First-principles data

* Na2BiSbO4 [C2]: PBE volume per atom 16.1 A^3/atom
* lead selenide, (110) thin film, ~13 Å thick, outermost Pb replaced by Cd: LDA ionization potential (IP) 5.34 eV
* (11-20)-oriented ordered Si0.5Ge0.25Sn0.25 surface [R3m], 4.1-Å-thick slab passivated with hydrogen: LDA conduction band minimum below the vacuum level 3.18 eV
* GeSb2Se4 [R3m], neutral Ge-on-Se antisite (next to 3 Sb), 28-atom cell, from the pure elements: PET-MAD-S 1.6 (machine-learned potential) (remark: doubtful: it includes the strain energy of another functional's geometry) energy of formation 1.14 eV
* antimony telluride [R-3m], neutral Te vacancy (6-fold site), supercell size: 35 atoms, chemical potential limit: Sb-rich: PBE+D3(BJ) energy of formation 1.76 eV
* GeBi2Te4 [R-3m], neutral Cu interstitial, 28-atom cell, from the pure elements: rVV10 energy of formation 0.92 eV
* (100)-oriented ordered Cd0.2Hg0.8Te surface [I-4m2], 4.7 Å thick film: SevenNet-l3i5 (machine-learned potential) E_surf 0.07 J/m²
* AgZn2InSe4 [Fmm2]: r2SCAN volume per atom 25.3 A^3/atom
* Ba2LaSbO6 [C2/m], (010) surface, 9.1 Å film: rev-vdW-DF2 (remark: doubtful: it includes the strain energy of another functional's geometry) E_surf 1.48 J/m²
* Si2CGe [P-4m2]: GFN1-xTB (tight binding) DOS near EF (about ±0.4 eV) 0.057 states/eV per atom
* GeS2 [P3221]: PBEsol volume per atom 22.5 A^3/atom [experiment: GeS2 (I-42d): volume = 22.88 Å³/atom (diffraction)]
* TiSi3C4 [P3m1], Sb atom occupying a Si lattice site (site 1 of 3), 1-in-12 replacement: PET-OMAD-S (machine-learned potential) ΔE_sub 2.81 eV
* In4Se3S [P3m1], neutral Se interstitial, 32-atom cell: PBEsol0 calculated largest gap near EF 1.438 eV, calculated gap between the highest occupied and lowest unoccupied levels 1.438 eV
* (001)-oriented Al4GeO8 surface [C2/m], 7.6 Å thick film: PBE0@PBE calculated direct gap Eg,dir 4.406 eV
* ordered As2Se1.5S1.5, two-dimensional (2D) nanosheet: PBEsol (remark: doubtful) conduction band minimum below the vacuum level 3.87 eV
* (0001)-oriented corundum-type titanium(III) oxide surface [R-3c], 4.6 Å thick film: WC DOS near EF (about ±0.2 eV) 0.625 states/eV per atom
* (100)-oriented ordered Si0.5Sn0.5 surface [Pmma], 16.6-Å-thick slab passivated with hydrogen: LDA conduction band minimum below the vacuum level 3.96 eV
* (10-10)-oriented WZ aluminum arsenide surface, 13.9 Å thick film: LDA calculated direct gap Eg,dir 1.653 eV [experiment: bulk AlAs (F-43m): smallest direct gap = 3.0 eV (298 K)]
* (100)-oriented Cd2ZnS2Se surface [I-4m2], 4.1 Å thick film: rev-vdW-DF2 (remark: doubtful: it includes the strain energy of another functional's geometry) E_surf 0.41 J/m²
* TiSnSe4 [P3m1], neutral Sn interstitial, 24-atom cell: PBE+D3(BJ) maximum local spin moment 0.061 μ_B
* ordered Ge0.5Si0.5O2 [P21/c], neutral Si vacancy, 36-atom host supercell: PBE (remark: doubtful: the moment doesn't fit the electron count, so bands are partly filled on this k-mesh) calculated largest gap near EF 2.783 eV, calculated gap between the highest occupied and lowest unoccupied levels 0.000 eV
* Hf4C3N [R-3m], (11-20) surface, 8.1 Å film: PBEsol E_surf 3.73 J/m²
* LiBeAs [P4/nmm], (100) surface, 9.4 Å film: PBE mean nearest-neighbour (NN) spacing 2.373 angstrom, slab thickness between the outermost nuclei 7.722 angstrom, smallest interatomic separation 2.189 angstrom
* NbSnS3Se [Cm], sheet, 1 layer: r2SCAN+D3(BJ) mean nearest-neighbour (NN) spacing 2.476 angstrom, vertical distance between the top and bottom atoms 3.218 angstrom, cell length a 3.594 angstrom, b-axis length 13.11 angstrom
* (100)-oriented bismuth oxyselenide surface [I4/mmm], 3.9 Å thick film: PBE conduction band minimum below the vacuum level 3.75 eV
* Co4Al3Fe [Im-3m]: PBE cell length a 5.696 angstrom
* (10-10)-oriented MgCd2Zn3O6 surface [P31m], 5.1 Å thick film: r2SCAN calculated direct gap Eg,dir 1.795 eV
* (010)-oriented ScNbSi2 surface [Pmc21], 5.2 Å thick film: LDA (remark: doubtful: it includes the strain energy of another functional's geometry) E_surf 2.38 J/m²
* PtAgCu3 [R3m]: SevenNet-0 (machine-learned potential) (remark: without LO-TO splitting) maximum zone-center phonon frequency (no LO-TO splitting) 228 1/cm
* pyrite-type palladium diantimonide: PBEsol DOS near EF (about ±0.4 eV) 0.326 states/eV per atom
* ordered GaP0.25As0.25Sb0.5 [P3m1], neutral As-on-Sb antisite defect (site 2 of 2), 32-atom supercell, referenced to the pure elements: PBE (remark: doubtful: it includes the strain energy of another functional's geometry) energy of formation -0.63 eV
* cubic LuCu5, neutral Cu vacancy (16-fold site), supercell size: 24 atoms, chemical potential limit: Lu-rich: r2SCAN energy of formation 0.96 eV